DFT (PBEsol) gives Sn2CuPd [P-3m1] a ΔE_f of -0.31 eV per atom.
PET-OMAD-S (machine-learned potential) predicts that V2Ta2CN3 [P-6m2] (remark: without LO-TO splitting) has a highest phonon wavenumber at q = 0 (without LO–TO splitting) of 620 cm⁻¹.
DFT (PBE) predicts that Pb2BaAs2O8 [P1] ((010) plane strained biaxially by +2%, remaining dimensions unchanged) has an electron band mass of 0.56 m₀.
DFT-LDA predicts that NiSi2 [Fm-3m] (+2.4% biaxial strain in the (001) plane) has a DOS within ~0.2 eV of E_F of 0.290 states/eV per atom, a mean carrier speed at the Fermi energy of 6.727 10⁵ m/s, an elastic strain energy of 6.808 meV/atom and a ⟨σ_∥⟩ (tension positive) of 3.806 GPa.
RPBE gives GaSc5N6 [P2/m] a hole effective mass m_h* harmonically averaged over directions of 0.384 m₀.
DFT (PBEsol) predicts that Ag2MgSiS4 [I-4] has a calculated bandgap of 1.70 eV.
DFT (PBEsol) predicts that delta′-NbN [P63/mmc] (+0.8% uniaxial strain along [0001]) has a unit-cell parameter a of 2.953 Å, a c lattice constant of 5.548 Å, a density of 8.477 g/cm³, a nearest-neighbor distance averaged over all atoms of 2.198 Å, a minimum distance from N to its nearest neighbors of 2.198 Å and a maximum first-shell N–neighbour separation r_max of 2.198 Å. Measurements on unstrained NbN (P63/mmc) find a = 2.967, c = 5.538 Å (diffraction). Measurements on unstrained NbN (δ, cubic, B1 (rock-salt), Fm-3m) find a density of 8.2 g/cm³ (directly measured density).
DFT (PBEsol) predicts that ordered In0.5Ga0.5As [Pmmn] has a DOS within ~0.2 eV of E_F of 0.554 states/eV per atom.
LAK predicts that SnZrBa2O6 [P4/mmm] (remark: doubtful) has a hole effective mass m_h* harmonically averaged over directions of 1.186 m₀.
DFT (PBE) predicts that HfAl2CdO6 [P-3m1] has a lowest Γ-point phonon frequency excluding acoustic modes (imaginary reported as negative) of 74.21 cm⁻¹ and an orientationally averaged electronic relative permittivity ε_r,∞ of 4.289.
MACE-MPA-0 (machine-learned potential) predicts that In2Ti4CO [P-3m1] ((0001) plane strained biaxially by -1.5%) has an elastic strain energy of 4.998 meV/atom and a ⟨σ_∥⟩ (tension positive) of -3.592 GPa.
PBE+U predicts that BaGdCl5 [C2/c] has a magnetic moment per atom of 1.00 μ_B/atom.
DFT (PBEsol) predicts that AlPtFeMn [F-43m] has a density of 10.89 g/cm³, a nearest-neighbor distance averaged over all atoms of 2.545 Å, a unit-cell parameter a of 5.877 Å and a mean bond length between the Pt site and its 8 nearest neighbours of 2.545 Å.
DFT (PBEsol) gives B2 NiAl [Pm-3m] (remark: doubtful: it includes the strain energy of another functional's geometry) an energy per atom referenced to the P213 structure of -35.29 meV/atom.
DFT (PBE) gives ordered ZnS0.5Te0.5 [P-4m2] ((110) plane strained biaxially by -2.25%) a V/N of 24.1 Å3/atom.
r2SCAN+rVV10 gives ordered Sn0.5Ge0.5Se [Pmc2_1] ((001) plane strained biaxially by +0.75%) a calculated bandgap of 0.92 eV.
DFT (PBE) gives NiCoRuSi6 [P3m1] (+5.4% [1-100]/[11-20] shear strain) a calculated bandgap of 0.00 eV.
PBE+D3(BJ) gives an atomically thin sheet of Al4TeSe2S (+1.5% in-plane biaxial strain) (remark: doubtful) an electron affinity χ of 3.90 eV.
rev-vdW-DF2 gives FeZnSe2 [P-4m2] a magnetic moment per atom of 0.00 μ_B/atom.
DFT-LDA gives MoSnLi2O6 [R-3] ((0001) plane strained biaxially by -3%) (remark: without LO-TO splitting) a highest phonon wavenumber at q = 0 (without LO–TO splitting) of 865 cm⁻¹.
PBE+D3(BJ) gives ordered Hf0.5Zr0.5S2 [P-3m1] (at 4 gigapascals) (remark: without LO-TO splitting) a highest phonon wavenumber at q = 0 (without LO–TO splitting) of 363 cm⁻¹.
PET-OMat-S (machine-learned potential) gives SnFCl [P4/nmm] a lowest Γ-point phonon frequency excluding acoustic modes (imaginary reported as negative) of -71.51 cm⁻¹.
GW (G₀W₀@PBE) predicts that zinc blende gallium(III) nitride [F-43m] (+1.6% uniaxial strain parallel to [001]) has a calculated bandgap of 2.34 eV. As measured, unstrained GaN (zincblende, F-43m) has a band gap of 3.3 eV (0 K).
DFT-LDA predicts that Si3As3N [P6_3/m] ((0001) plane strained biaxially by +1.5%) (remark: doubtful: the gap is so narrow that the bands may be crossed or inverted) has a calculated bandgap of 0.09 eV.